Computed values

compound, symmetry, system, theory, remark, result, experiment
AlNO4, #216, -, r2SCAN meta-GGA, -, magnetic moment 0.0 μ_B/atom, -
Au2CCr2, #164, -, r2SCAN meta-GGA, -, magnetic moment 0.0 μ_B/atom, -
Sr2GeO3, P21/c, -, r2SCAN meta-GGA, -, crystal density 5.05 g/cc; energy above the convex hull of competing phases 105 meV/atom; energy of cohesion 5.15 eV/atom, -
KSrNbVO6, I4122, -, r2SCAN meta-GGA, the magnetic order is undecided, magnetic moment 0.1 μ_B/atom, -
Co4Pd, #166, (01-15) surface plane, r²SCAN+rVV10, -, surface energy per unit area 2.2 J/m^2, -
Ir2WO6, P42/mnm, (211) surface, r2SCAN meta-GGA, -, surface energy per unit area 1.6 J/m^2, -
MoO3, #204, without spin polarization, r²SCAN+U, -, crystal density 4.73 g/cc, "MoO3 (orthorhombic, Pnma): density 4.69 g/cm³"
Cu2Fe2S5W, #2, -, r²SCAN+rVV10, -, V/N 17 Å³/atom, -
CaV6Re4O24, R-3, -, HSE06 hybrid DFT, -, "computed smallest direct band-gap energy Eg,dir 1.93 eV; crystal density 4.54 g/cc; energy above the convex hull of competing phases 64 meV/atom", -
full-Heusler AuBiSr2, -, -, HSE06 with spin-orbit coupling, -, minimum direct gap minus fundamental gap from HSE06 with spin-orbit coupling 0.00 eV; Eg(HSE06) − Eg(HSE06+SOC) 0.26 eV, -
NbMnCo, Imma, -, r2SCAN meta-GGA, -, transport spin polarization for the optimal current direction 11 %; max. AM spin splitting 0.69 eV; average altermagnetic spin splitting 0.151 eV; E(lowest non-altermagnetic order) − E(lowest altermagnetic order) 4.5 meV per magnetic atom, -
Ag2CoFe, #123, -, r2SCAN meta-GGA, the magnetic order is undecided, max. atomic moment 3.05 μ_B; magnetisation μ0M 0.00 T; magnitude of the spin polarization at the Fermi level 0.00 %; energy gain of the FM state over the most stable alternative spin configuration -1 meV per magnetic atom, -
ZrNiCu2, Cmcm, -, r2SCAN meta-GGA, -, crystal density 8.21 g/cc; energy above the convex hull of competing phases 78 meV/atom; energy of cohesion 4.73 eV/atom; density of states at the Fermi level 0.63 per eV per atom, -
Al2Cs3H9, #194, -, r²SCANh, -, ΔE for H2 release 1.03 eV per molecule; weight fraction released as H2 in the first step 0.60 %, -
Ba2CuInS4, #21, -, r2SCAN meta-GGA, -, magnetic moment 0.0 μ_B/atom, -
Co3Y2Zn14, #166, -, r2SCAN meta-GGA, -, V/N 15 Å³/atom, -
Ba2S5Y2, #11, -, r2SCAN meta-GGA, -, ΔHf -2.4 eV/atom, -
Ag2O8P2V, #14, -, r²SCAN+U, -, V/N 13 Å³/atom, "volume 12.59 Å³/atom (25 K, diffraction)"
Al2O5Sn, #58, -, r²SCAN+rVV10, -, crystal density 4.27 g/cc; energy above the convex hull of competing phases 111 meV/atom; energy of cohesion 5.88 eV/atom, -
Ag2F6Li, #7, -, HSEsol, the magnetic order is undecided, magnetic moment 0.0 μ_B/atom, -
BeC2MgSi, #156, -, r2SCAN meta-GGA, -, crystal density 2.99 g/cc; energy above the convex hull of competing phases 59 meV/atom; energy of cohesion 5.23 eV/atom, -
Fe4In2NaO12Sb, #51, -, r²SCANh, -, V/N 12 Å³/atom, -
C3NbTa2, #71, -, the RPA on the volume (on r²SCAN's orbitals), -, RPA atomic volume 11.05 Å³/atom, -
CuFeScO4, P2/m, -, r²SCAN+U, -, computed band-gap energy 1.7 eV, -
AlAs2Cu3, #8, without spin polarization, r²SCAN+rVV10, -, V/N 17 Å³/atom, -
CuO3Ta, #52, -, "the learned potential PET-MAD, at its own relaxed structure and not DFT's", -, mean atomic volume of the MLFF-optimized structure 13.32 Å³/atom; formation energy from a machine learning potential at its own optimized geometries -2.275 eV/atom; machine-learned force field energy above the hull of competing phases at MLFF-optimised geometries 33 meV/atom, -
FeOs4Al3, P4/mmm, -, r2SCAN meta-GGA, -, ΔHf -0.3 eV/atom, -
Cs2O7Se2, #1, -, r2SCAN meta-GGA, -, V/N 23 Å³/atom, -
F2Ru3S5, #29, -, r²SCAN+rVV10, the magnetic order is undecided, magnetic moment 0.0 μ_B/atom, -
Ga2Mg3Ni3Rh8, #221, "u: 1.0, j: 0.1, double counting: fixed, kelvin: 600", "PBEsol+DMFT at 600 K with U = 1 eV, J = 0.1 eV and a fixed double counting", -, "percentage of magnetic-ion-derived states at the poorer edge of the DMFT gap Eg, reported as 0 if Eg is zero or set by a wide band 0.00 %", -
BiFSn2, #11, -, r²SCAN+rVV10, -, computed band-gap energy 0.0 eV, -
AgAsSe3, #4, -, r²SCAN+rVV10, -, V/N 25 Å³/atom, -